Simulation summary

MoRh (space group R-3m), +1% (0001) biaxial strain | GGA-PBE | minimum optical phonon frequency ω<sub>min</sub> at the Γ point (imaginary modes negative): 103.0 cm⁻¹
ordered Zr<sub>0.5</sub>Ti<sub>0.5</sub>Si (space group Pmmm), at 3 GPa | LAK | electronic DOS in a window of about ±0.2 eV centered on the Fermi energy: 0.451 states/eV per atom | average v<sub>F</sub>: 5.180 10⁵ m/s
InLaN<sub>2</sub> (space group P4/mmm) | r2SCAN+rVV10 | electronic DOS in a window of about ±0.2 eV centered on the Fermi energy: 0.263 states/eV per atom | average v<sub>F</sub>: 2.815 10⁵ m/s
CoMnNiPt (space group Pmmm) | GGA-PBEsol | volumetric mass density: 12.87 g/cm^3 | average nearest-neighbour interatomic distance: 2.543 Å | unit-cell edge length a: 3.582 Å | cell parameter along the b axis: 3.610 Å | unit cell dimension c: 3.669 Å | average distance from the Mn site to its 12 nearest neighbors: 2.560 Å
Co<sub>3</sub>Cu (space group P-3m1), -0.75% (11-20) biaxial strain | GGA-PBEsol | average volume per atom: 10.5 Å3/atom
Fe<sub>6</sub>Ge<sub>2</sub>Si<sub>3</sub>Sn (space group P3m1), uniaxially strained by +1.2% along [0001] | GGA-PBEsol | average volume per atom: 13.6 Å3/atom
Cr<sub>2</sub>Te<sub>3</sub> (dichromium tritelluride) (space group R-3) | MACE-MPA-0 (machine-learned potential) | average volume per atom: 25.7 Å3/atom [experimental value: Cr2Te3 (P-31c): volume 24.27 Å³/atom (diffraction)]
AlIn<sub>2</sub>O<sub>6</sub>Sc (space group P-6m2) | r²SCAN | bulk modulus K: 187 GPa